DFT results

OFR2 run on PtHfSe2Te2 (space group No. 164) finished: electronic DOS in a window of about ±0.4 eV centered on the Fermi energy = 0.190 states/eV per atom
hybrid DFT (HSE06) run on In2GaP2As (space group I-4m2), Mg substituting for Ga, 1 in 5 finished: substitution energy = 0.49 eV
DFT (r2SCAN) run on Pb3TiO5 (space group P21), Li substituting for Pb (site 2 of 3), 1 in 12 finished: total magnetic moment per cell = 1 Bohr magnetons
hybrid DFT (HSE06) run on Y2FeGa6, (111) film, about 15 Å thick (on the ordered crystal's own axes), with In for the outermost Ga finished: workfunction = 4.27 eV
MACE-MPA-0 (machine-learned potential) run on Ni2MgSi2 (space group No. 139) finished: C44 = 18.06 GPa, Poisson's ratio (Voigt–Reuss–Hill average) = 0.393, longitudinal sound velocity v_l (polycrystalline) = 5.548 km/s, transverse acoustic velocity v_T in polycrystalline form = 2.333 km/s, Debye temperature derived from elastic moduli = 323.8 K
hybrid DFT (HSE06) run on delafossite InAgO2 finished: theoretical largest E_g near the Fermi energy = 1.630 eV, theoretical HOMO-LUMO gap = 1.630 eV; vs measured: optical gap = 1.9 eV (optical onset)
OFR2 run on NaCl-type CdSe, substitutional manganese impurity at the cadmium site (MnCd), 1 in 16 finished: electronic DOS in a window of about ±0.4 eV centered on the Fermi energy = 0.169 states/eV per atom, degree of spin polarisation around E_F = 42.99 %, total magnetic moment per cell = 4.804 Bohr magnetons, maximum local spin moment = 4.222 Bohr magnetons
hybrid DFT (HSE06) run on Na2TlNbO4 (space group I-42m), (100) surface, 14.7 Å film finished: EA = 3.12 eV
DFT-PBEsol run on Mn3CuMgO8 (space group No. 12), substitutional vanadium impurity at the manganese site (site 1 of 2), 1 in 6 (remark: doubtful) finished: substitution energy = -1.89 eV
r2SCAN+SOC run on InNb6Ta (space group No. 200) finished: electronic DOS in a window of about ±0.4 eV centered on the Fermi energy = 0.938 states/eV per atom
DFT (r2SCAN) run on AlCuY (space group No. 189), neutral vacant copper site (VCu) (next to 3 Al and 6 Y), 27-atom cell, from the pure elements finished: defect formation energy = 1.01 eV
DFT (r2SCAN) run on GeSbTe (space group No. 52), two-dimensional crystal, 1 layer finished: EA = 3.73 eV
BLYP run on AlRu2W(110) (space group No. 225), 4.3 Å film finished: workfunction = 4.18 eV
r2SCAN+D3(BJ) run on SnV2ZrSe8 (space group No. 5), two-dimensional crystal, 1 layer finished: cleavage energy = 0.38 J/m2
DFT (r2SCAN) run on Al8YCa3 (space group No. 156), neutral vacant calcium site (VCa) (next to 12 Al, 3 Ca and 1 Y), 36-atom cell, from the pure elements finished: defect formation energy = 1.92 eV
TM run on Al2Ga6NP7 (space group No. 8), neutral aluminum self-interstitial (Al_i), 48-atom cell (remark: doubtful) finished: total magnetic moment per cell = 0.499 Bohr magnetons, maximum local spin moment = 0.035 Bohr magnetons